First-principles data

[PET-OMat-S (machine-learned potential)] Ba2Ag3P (barium silver phosphide) [Pmm2, no. 25] (remark: without LO-TO splitting): highest-frequency Γ mode without LO–TO splitting = 221 cm^-1
[DFT (PBEsol)] Ta3Mo3Al2C4 (tantalum molybdenum aluminum carbide) [P-3m1, no. 164] (remark: without LO-TO splitting): highest-frequency Γ mode without LO–TO splitting = 704 cm^-1
[r2SCAN meta-GGA] Ag2TeF6 [P-31m] (remark: doubtful: it relaxed to a cell whose proportions differ from the given one's by over 8%; without LO-TO splitting): highest-frequency Γ mode without LO–TO splitting = 493 cm^-1
[HISS] Mo2P3 [P-6m2] (remark: without LO-TO splitting): highest-frequency Γ mode without LO–TO splitting = 609 cm^-1
[r2SCAN meta-GGA] Ga6P2As3Sb [P-4m2, no. 115], +3% biaxial strain in the (001) plane (remark: without LO-TO splitting): highest-frequency Γ mode without LO–TO splitting = 341 cm^-1
[DFT (PBEsol)] Ru3CuAl4 [Pmmm] (remark: without LO-TO splitting): highest-frequency Γ mode without LO–TO splitting = 406 cm^-1
[DFT (PBEsol)] TaPtSi (tantalum platinum silicide) [P63mc, no. 186] (remark: without LO-TO splitting): highest-frequency Γ mode without LO–TO splitting = 344 cm^-1
[r2SCAN meta-GGA] Zn3Pb2SiP6 [C2] (remark: without LO-TO splitting): highest-frequency Γ mode without LO–TO splitting = 470 cm^-1
[DFT (PBEsol)] Y-Pd-In compound Y3PdIn2 [P-3m1, no. 164] (remark: without LO-TO splitting): highest-frequency Γ mode without LO–TO splitting = 178 cm^-1
[r2SCAN meta-GGA] CaCdF4 (calcium cadmium fluoride) [I41/amd, no. 141] (remark: without LO-TO splitting): highest-frequency Γ mode without LO–TO splitting = 401 cm^-1
[DFT (PBEsol)] ordered Mg0.75Hg0.25O [Pmm2, no. 25] (remark: without LO-TO splitting): highest-frequency Γ mode without LO–TO splitting = 591 cm^-1
[PET-OMat-S (machine-learned potential)] Sc3N2 [P-3m1], +0.5% biaxial strain in the (0001) plane (remark: without LO-TO splitting): highest-frequency Γ mode without LO–TO splitting = 524 cm^-1
[DFT (PBEsol)] TiSi2-type RuAl2, -1% biaxial strain in the (100) plane (remark: without LO-TO splitting): highest-frequency Γ mode without LO–TO splitting = 479 cm^-1
[r2SCAN meta-GGA] Y2S2Te [Immm, no. 71] (remark: without LO-TO splitting): highest-frequency Γ mode without LO–TO splitting = 308 cm^-1
[rVV10] In3GaSe2S2 [R3m, no. 160], at 3 GPa (remark: without LO-TO splitting): highest-frequency Γ mode without LO–TO splitting = 287 cm^-1
[r²SCAN+D4] BeTe [P42/mnm], +2% uniaxial strain along [110] (remark: without LO-TO splitting): highest-frequency Γ mode without LO–TO splitting = 507 cm^-1 [observed: BeTe (F-43m): highest zone-centre phonon 461 cm⁻¹ (film, Raman scattering)]
[r2SCAN meta-GGA] Hf2WPd [P4/mmm], +4.5% uniaxial strain along [110], other dimensions held (remark: without LO-TO splitting): highest-frequency Γ mode without LO–TO splitting = 160 cm^-1
[DFT (PBEsol)] W2NbSb (tungsten niobium antimonide) [P42/mmc, no. 131] (remark: without LO-TO splitting): highest-frequency Γ mode without LO–TO splitting = 310 cm^-1
[r2SCAN meta-GGA] As2O2Se [I4/mmm, no. 139] (remark: without LO-TO splitting): highest-frequency Γ mode without LO–TO splitting = 444 cm^-1
[optB88-vdW] PbHg2ZnS4 [I-42m] (remark: without LO-TO splitting): highest-frequency Γ mode without LO–TO splitting = 305 cm^-1
[r²SCAN+D3(BJ)] BeSe [P4/nmm] (remark: without LO-TO splitting): highest-frequency Γ mode without LO–TO splitting = 619 cm^-1 [observed: BeSe (F-43m): highest zone-centre phonon 501 cm⁻¹ (film, Raman scattering)]
[HSE06 hybrid DFT] BaNaAuF6 (barium sodium gold fluoride) [C2, no. 5] (remark: without LO-TO splitting): highest-frequency Γ mode without LO–TO splitting = 643 cm^-1
[DFT (PBEsol)] PtPdSi (platinum palladium silicide) [F-43m, no. 216] (remark: without LO-TO splitting): highest-frequency Γ mode without LO–TO splitting = 331 cm^-1
[r2SCAN meta-GGA] Zn2Sb2O7 [C2/c, no. 15], on the lattice of Zn2V2O7 (remark: without LO-TO splitting): highest-frequency Γ mode without LO–TO splitting = 856 cm^-1